First-principles data

r2SCAN+D4 run on SiPH4I3 [P1] finished: energy of formation = -0.12 eV/atom
r2SCAN+D4 run on C3N3Cl9 [R3] finished: density = 1.72 g/cm³, energy above competing phases = 156 meV/atom
r2SCAN+rVV10 run on SrMgSiS4 [I-4] finished: density = 2.75 g/cm³, cohesive energy = 4.52 eV/atom
r²SCAN run on VMnSb4 [I422] finished: net moment = 0.33 μB/atom
r2SCAN+D4 run on AuTe2I [Pmma] finished: density = 7.69 g/cm³, energy above competing phases = 5 meV/atom, states at Fermi level = 0.08 per eV per atom
PBE run on CoTl3Cl5 [I4/mcm] finished: volume = 30.0 Å³/atom; vs expt.: volume 28.62 Å³/atom (diffraction)
G0W0 from r2SCAN run on PtTl2F6 [P-3m1], start: r²SCAN finished: least direct gap by G0W0 from r2SCAN = 5.26 eV, excess of the least direct gap over the band gap by G0W0 from r2SCAN = 0.03 eV
r2SCAN+rVV10 run on CsFeCrTe2 [I-4m2] finished: volume = 29.7 Å³/atom
r²SCAN run on Li2B3N3Se [P321] finished: shear modulus = 48 GPa, Young's modulus = 116 GPa
r²SCAN run on EuGaSi [P-6m2] finished: shear modulus = 52.7 GPa, Young's modulus = 124 GPa
r²SCAN run on Ni2Mg3H12 [P-4m2] finished: density = 2.66 g/cm³, energy above competing phases = 79 meV/atom, cohesive energy = 2.61 eV/atom, states at Fermi level = 0.20 per eV per atom
HSEsol run on AgBa2IO6 [R-3] finished: theoretical band gap = 2.29 eV
r²SCAN run on CaGe2P2 [R-3m] finished: energy of formation = -0.48 eV/atom
PBE run on SnIr2Zr2Se [I-42d] finished: volume = 20.8 Å³/atom
r2SCAN+U run on TiMnF8 [C2/m] finished: volume = 12.4 Å³/atom
r2SCAN+U run on FeF3 [Immm] finished: density = 2.78 g/cm³, energy above competing phases = 366 meV/atom; vs expt.: FeF3 (R-3c): density 3.52 g/cm³ (293 K)
r2SCAN+D4 run on As8S9Cl2 [P1] finished: density = 2.93 g/cm³, energy above competing phases = 48 meV/atom
PBE run on NiAsP [Cc] finished: density = 5.51 g/cm³, energy above competing phases = 83 meV/atom, cohesive energy = 3.99 eV/atom
r2SCAN+rVV10 run on AlAsO3 [R-3] finished: volume = 12.3 Å³/atom
r2SCAN+rVV10 run on SnRb2Sb2 [Ibam] finished: energy of formation = -0.47 eV/atom
G0W0 with spin-orbit coupling run on Lu2HgS2F4 [P-3m1] finished: theoretical band gap = 2.92 eV
the RPA on the volume (on PBEsol's orbitals) run on LiK2BO3 [C2] finished: volume by the RPA = 13.59 Å³ per atom; vs expt.: volume 13.66 Å³/atom (diffraction)
r²SCAN run on CuK2IO6 [Fm-3m] finished: largest atomic moment = 0.84 μB, magnetisation = 0.19 T, size of the spin polarisation at Fermi level = 100 %, lead of parallel spins over the best other order = 102 meV per magnetic atom
r2SCAN+U run on TaNiSr4O8 [Cmmm] finished: density = 6.18 g/cm³, energy above competing phases = -13 meV/atom